DFT results

According to hybrid DFT (HSE06), ordered Ta$_{1.5}$Nb$_{0.5}$WPt (Pmm2) has a calculated electronic band gap of 0.00 eV.
According to vdW-DF3-opt2, Co$_{2}$ZrSb$_{2}$ (P$\bar{3}$m1) (at 6 GPa) has an average volume per atom of 17.4 A^3/atom.
At the SG4 level, Ga$_{3}$Se$_{2}$S (P3m1) shows an electron effective mass m* of 0.17 mₑ.
According to SOGGA, Cr$_{2}$ScGe$_{2}$ (I4/mmm) (-1.5% biaxial strain in the (001) plane) has a magnetic moment per atom of 0.00 Bohr magnetons per atom.
At the r2SCAN+rVV10 level, C$_{3}$H$_{3}$BrN$_{2}$O$_{3}$ (P2$_{1}$/m) (-1% biaxial strain in the (001) plane) shows an average volume per atom of 11.2 A^3/atom.
In experiments on InN (P63mc) at ambient pressure, the volume is 15.39 Å³/atom (diffraction). According to DFT (r2SCAN), rock-salt InN (at 1 GPa) has an average volume per atom of 12.6 A^3/atom.
According to PET-MAD-S 1.6 (machine-learned potential), CdSnMg$_{2}$Se$_{4}$ (C2/m) (+1.5% biaxial strain in the (010) plane, other dimensions held) has an E(ε) − E(0) of 4.428 meV per atom and an average of the two in-plane principal stresses (tension taken as positive) of 2.005 GPa.
At the DFT (PBEsol) level, In$_{7}$NAs$_{6}$ (R3m) shows an average volume per atom of 26.3 A^3/atom.
Experimentally, C9H11NO3 (P1) has a volume of 9.32 Å³/atom (173 K, diffraction). According to r2SCAN+rVV10, C$_{9}$H$_{11}$NO$_{3}$ (P1) has an average volume per atom of 8.6 A^3/atom.
At the SevenNet-l3i5 (machine-learned potential) level, ordered FeRh$_{2}$In$_{0.5}$Ga$_{0.5}$ (P4/mmm) (remark: without LO-TO splitting) shows a highest optical phonon frequency at Γ of 243 1/cm.
According to EAM (force field), WTa$_{3}$ (Immm) (+3.6% shear strain between [100] and [010]) has an E(ε) − E(0) of 7.072 meV per atom and a shear stress component of 3.627 GPa.
At the DFT (r2SCAN) level, Pd$_{7}$Pt (Cmmm) (-1.5% uniaxial strain along [001]) shows a N(E) within ~0.2 eV of E$_{F}$ of 2.028 states/eV per atom, an E(ε) − E(0) of 0.881 meV per atom and a tension-positive uniaxial stress of -1.049 GPa.
According to DFT (PBEsol), Zr$_{3}$InC$_{2}$ (P6$_{3}$/mmc) has a formation energy from the elements of -0.88 eV per atom.
At the hybrid DFT (HSE06) level, Na2CuSbS4 (Amm2) shows a calculated electronic band gap of 0.00 eV.
At the PET-MAD-S 1.6 (machine-learned potential) level, ordered CdAl$_{1.5}$Ga$_{0.5}$S$_{4}$ (C2) (remark: without LO-TO splitting) shows a highest optical phonon frequency at Γ of 461 1/cm.
According to DFT (r2SCAN), WNb$_{2}$Hf$_{2}$C$_{5}$ (R3m) (at 1.5 GPa) has an average volume per atom of 11.4 A^3/atom.